First-principles data

zinc blende AlAs (space group F-43m) | SCAN | longitudinal speed of sound 6.06 km/s | transverse speed of sound 3.49 km/s | Debye temperature 403 K [expt.: longitudinal speed of sound 5.7 km/s (approximate, derived from GaAs/AlAs superlattice line frequencies with elastic model, along growth axis, Raman folded acoustic phonons), Debye temperature 417 K (cubic, 300 K)]
Ni3TeO6 (space group R3) | PBE+D3 (remark: D3 may have made this false) | longitudinal speed of sound 6.58 km/s | transverse speed of sound 3.39 km/s | Debye temperature 517 K
corundum (Al2O3) | vdW-DF-cx | longitudinal speed of sound 10.7 km/s | transverse speed of sound 6.27 km/s | Debye temperature 1008 K [expt.: longitudinal speed of sound 11.15 km/s (corundum), transverse speed of sound 6.37 km/s (corundum), Debye temperature 1034 K (corundum)]
bcc Ba | vdW-DF2 | longitudinal speed of sound 2.15 km/s | transverse speed of sound 1.21 km/s | Debye temperature 94.7 K [expt.: longitudinal speed of sound 2.16 km/s, transverse speed of sound 1160 m/s (295 K), Debye temperature 110 K (approximate value)]
LaNiC2 (space group Amm2) | AM05 | longitudinal speed of sound 6.16 km/s | transverse speed of sound 3.51 km/s | Debye temperature 485 K [expt.: Debye temperature 445 K (orthorhombic Amm2, calorimetric, low-temperature specific heat)]
zinc blende AlSb | rVV10 | longitudinal speed of sound 4.63 km/s | transverse speed of sound 2.64 km/s | Debye temperature 278 K [expt.: longitudinal speed of sound 4.91 km/s, transverse speed of sound 2.84 km/s, Debye temperature 292 K (referred to 0 K)]
marcasite-type RuSb2 | DFT (LDA) | longitudinal speed of sound 5.25 km/s | transverse speed of sound 3.08 km/s | Debye temperature 367 K [expt.: Debye temperature 359 K (single crystal, calorimetric, specific heat)]
B33 ZrNi (space group Cmcm) | LAK | longitudinal speed of sound 4.98 km/s | transverse speed of sound 2.14 km/s | Debye temperature 268 K [expt.: Debye temperature 270 K (CrB type)]
B1 NaCl | revPBE+D3 | longitudinal speed of sound 4.67 km/s | transverse speed of sound 2.73 km/s | Debye temperature 317 K [expt.: longitudinal speed of sound 4.6 km/s (halite), transverse speed of sound 2.605 km/s (rock salt, 295 K, Hill average of measured single-crystal constants, ultrasonic pulse), Debye temperature 321 K (cubic, single crystal)]
rock salt EuTe (space group Fm-3m) | r²SCAN+D3 | longitudinal speed of sound 3.28 km/s | transverse speed of sound 1.98 km/s | Debye temperature 195 K [expt.: Debye temperature 189 K (single crystal, from elastic constants, from ultrasonic elastic constants at 77.6 K)]
chalcopyrite CdSnP2 (space group I-42d) | vdW-DF2 | longitudinal speed of sound 4.27 km/s | transverse speed of sound 2.40 km/s | Debye temperature 259 K [expt.: Debye temperature 264 K (chalcopyrite)]
pyrite FeS2 (space group Pa-3) | rev-vdW-DF2 | longitudinal speed of sound 8.30 km/s | transverse speed of sound 5.25 km/s | Debye temperature 727 K [expt.: longitudinal speed of sound 8.1 km/s (pyrite), transverse speed of sound 5.18 km/s (pyrite, isotropic polycrystalline average), Debye temperature 630 K (representative value)]
filled skutterudite CaFe4Sb12 | AM05 | longitudinal speed of sound 4.60 km/s | transverse speed of sound 2.59 km/s | Debye temperature 304 K
antifluorite Mg2Ge (space group Fm-3m) | DFT-PBE | longitudinal speed of sound 5.91 km/s | transverse speed of sound 3.74 km/s | Debye temperature 436 K [expt.: Debye temperature 488 K (calorimetric, specific heat)]
DyCuGe (space group P63mc) | revTPSS | longitudinal speed of sound 4.56 km/s | transverse speed of sound 2.70 km/s | Debye temperature 335 K
zinc blende SiC | revPBE+D3 | longitudinal speed of sound 12.1 km/s | transverse speed of sound 7.67 km/s | Debye temperature 1147 K [expt.: longitudinal speed of sound 11.2 km/s (cubic), Debye temperature 1200 K (3C, quoted as acoustic-phonon Debye temperature, approximate); SiC (phase not stated): transverse speed of sound 7.54 km/s (ceramic, armour-grade tile, density 3.152 g/cm3, ultrasonic)]
hcp Tm | DFT-PBE | longitudinal speed of sound 3.06 km/s | transverse speed of sound 1.82 km/s | Debye temperature 193 K [expt.: longitudinal speed of sound 3.02 km/s, transverse speed of sound 1.809 km/s (293 K), Debye temperature 200 K (low-temperature limit)]
phenakite-type Li2MoO4 | DFT-PBEsol | longitudinal speed of sound 4.62 km/s | transverse speed of sound 2.32 km/s | Debye temperature 321 K
Ag (space group Fm-3m) | revPBE | longitudinal speed of sound 3.39 km/s | transverse speed of sound 1.59 km/s | Debye temperature 199 K [expt.: longitudinal speed of sound 3.65 km/s (isotropic), transverse speed of sound 1.66 km/s (polycrystal), Debye temperature 220 K (approximate value)]
CdSiP2 (space group I-42d) | DFT (LDA) | longitudinal speed of sound 5.93 km/s | transverse speed of sound 3.22 km/s | Debye temperature 388 K [expt.: Debye temperature 282 K (chalcopyrite)]
filled skutterudite LaFe4Sb12 | r²SCAN+D4 | longitudinal speed of sound 4.58 km/s | transverse speed of sound 2.89 km/s | Debye temperature 334 K [expt.: longitudinal speed of sound 4.6 km/s (skutterudite, 298 K, 99% dense), transverse speed of sound 2.71 km/s (skutterudite, 298 K, 99% dense), Debye temperature 315 K (skutterudite, 298 K, from elastic constants, 99% dense)]
rock-salt SmTe (space group Fm-3m), 4f electrons in the valence | LDA+U | longitudinal speed of sound 3.30 km/s | transverse speed of sound 1.96 km/s | Debye temperature 194 K [expt.: Debye temperature 151 K (NaCl type, 298 K, diffraction, X-ray Debye-Waller factors)]
wurtzite ZnO (space group P63mc) | vdW-DF-cx | longitudinal speed of sound 5.82 km/s | transverse speed of sound 2.61 km/s | Debye temperature 384 K [expt.: longitudinal speed of sound 6400 m/s (hexagonal, point group 6mm, single crystal, extensional mode), transverse speed of sound 2945 m/s, or 2.945 km/s (single crystal, thickness shear mode), Debye temperature 416 K]
LuNiSi3 (space group Cmmm) | PBE+D3 | longitudinal speed of sound 6.10 km/s | transverse speed of sound 3.64 km/s | Debye temperature 482 K